Computed values

| crystal | space group | system | functional | remark | result | lab value |
|---|---|---|---|---|---|---|
| AuCuIn2Bi4 | P3m1 | - | PET-MAD-S 1.6 (machine-learned potential) | - | arithmetic mean of the Voigt and Reuss shear moduli 14.57 GPa; Young's modulus E in the Hill approximation 40.41 GPa; C11 78.35 GPa; C12 51.58 GPa; C13 50.56 GPa; C33 73.80 GPa | - |
| rock-salt PuSb | - | +1.5% (001) biaxial strain | mBEEF | - | volume per atom 30.8 A^3/atom | unstrained PuSb (Fm-3m): volume = 30.39 Å³/atom (diffraction) |
| PuIn2 | Cmmm | - | DFT-PBEsol | not the ground state | maximum first-shell bond length around plutonium 3.332 Å | - |
| HfCrRuAl | F-43m | tetrahedral magnetic structure | DFT-PBEsol | - | theoretical Eg 0.00 eV | - |
| Fe6GaGe2 | P-62m | - | MACE-MPA-0 (machine-learned potential) | - | arithmetic mean of the Voigt and Reuss shear moduli 36.85 GPa; Young's modulus E in the Hill approximation 102.4 GPa; C11 193.4 GPa; C12 139.8 GPa; C13 129.3 GPa; C33 197.5 GPa | - |
| Cs2NaMnClF5 | I4mm | - | DFT-HSE06 | - | theoretical Eg 3.63 eV | - |
| Hf3PdO | Cmcm | - | PET-OMat-S (machine-learned potential) | - | arithmetic mean of the Voigt and Reuss shear moduli 64.95 GPa; Young's modulus E in the Hill approximation 171.7 GPa; Hill-averaged Poisson ratio 0.322; isotropic aggregate VP 4.333 km/s; transverse sound velocity vt of the polycrystalline aggregate 2.222 km/s; Debye temperature from elastic constants 290.4 K | - |
| Eu3GaP3 | Cmce | - | PBE+U | - | largest on-site spin moment 6.730 μ_B | - |
| C9H9NO2 | P-1 | -1.2% (001) biaxial strain | rVV10 | - | total energy per atom referenced to zero strain 0.222 meV atom⁻¹; average in-plane stress (σxx + σyy)/2 (tensile > 0) -0.349 GPa | - |
| Fe2Sb3 | R-3c | - | DFT-r2SCAN | - | theoretical Eg 0.00 eV | - |
| Fe3In2B2 | Cmmm | - | MACE-MPA-0 (machine-learned potential) | - | frequency of the lowest Γ-point optical mode (negative values denote imaginary frequencies) 68.04 1/cm | - |
| naquite (FeSi) | - | - | DFT-PBEsol | - | compression modulus 240 GPa | bulk modulus = 172 GPa (B20, powder, X-ray diffraction in multianvil apparatus) |
| TiMnPt2 | P4/mmm | - | WC | - | magnetization M 0.66 μ_B/atom | - |
| SrZrPI | R3m | - | DFT-HSE06 | doubtful: it includes the strain energy of another functional's geometry | heat of formation -1.15 eV/atom | - |
| Y2SiCrO8 | I-4 | at p = 6 GPa | DFT-HSE06 | - | theoretical minimum direct band gap 2.153 eV; optical transition energy (median) 7.358 eV | - |
| Ta2MoAl8Ni | P3m1 | - | DFT-r2SCAN | - | volume per atom 14.9 A^3/atom | - |
| In2Al2NAs3 | Amm2 | - | SCAN | doubtful: the average over energy may be far from the value at the Fermi level itself, and can even change the other way | N(E) within ~0.2 eV of EF 0.102 states/eV per atom | - |
| Sn6Ge7Pb3 | Pm | - | GAM | - | N(E) within ~0.4 eV of EF 0.190 states/eV per atom | - |
| RuIrNi2Cu8 | I4/mmm | - | DFT (LDA) | - | N(E) within ~0.4 eV of EF 0.854 states/eV per atom | - |
| Li3YAs2 | P-3m1 | lattice fixed to that of Li3AcAs2 | HSE12 | - | electron effective mass m* 0.40 m_e | - |
| famatinite-type In3GaAs4 | I-42m | -1.5% uniaxial strain along [001] | DFT-HSE06 | - | theoretical Eg 0.54 eV | unstrained In3GaAs4 (alloy, F-43m): band gap = 0.57 eV (13 K, photoluminescence) |
| ordered Cs0.5Na0.5TaO3 | Amm2 | - | HSE06@PBE | - | theoretical Eg 4.08 eV | - |
| ordered CsAl0.5Ga0.5C2O6 | P-1 | +2% uniaxial deformation along [100] | mBJ | - | theoretical minimum direct band gap 6.333 eV | - |
| Pb4SO7 | R3 | - | MACE-MPA-0 (machine-learned potential) | - | heat of formation -0.80 eV/atom | Pb4SO7 (phase not stated): formation enthalpy = -403 kcal/mol (298 K) |
| Mn3Se4 | Fd-3m | lattice fixed to that of Ni3Se4 | optB86b-vdW | - | N(E) within ~0.4 eV of EF 0.918 states/eV per atom; DOS spin polarization near EF -58.82 %; largest on-site spin moment 3.063 μ_B | - |
| CrRuP | Pnma | - | SevenNet-l3i5 (machine-learned potential) | without LO-TO splitting | maximum zone-center phonon frequency (no LO-TO splitting) 410 1/cm | - |
| TaNiGa2 | P4/mmm | - | DFT-HSE06 | doubtful | Fermi-surface average of vF 6.614 10⁵ m/s | - |
| AgBiSiSe4 | C2 | atomic ordering with C2 symmetry | vdW-DF2 | - | reciprocal of the direction-averaged inverse hole effective mass 0.785 m_e | - |
| ordered Ga2Te0.5Se2.5 | C2 | - | DFT-PBEsol | - | theoretical Eg 0.00 eV | - |
| Pt3AgCu4 | Pmm2 | -1% uniaxial deformation along [010] | BEEF-vdW | - | N(E) within ~0.2 eV of EF 0.469 states/eV per atom | - |
| Ca2Cu3AlGe4 | P-4m2 | - | TM | - | N(E) within ~0.2 eV of EF 0.267 states/eV per atom | - |
| BiInF6 | P-3 | - | DFT-r2SCAN | - | volume per atom 16.5 A^3/atom | - |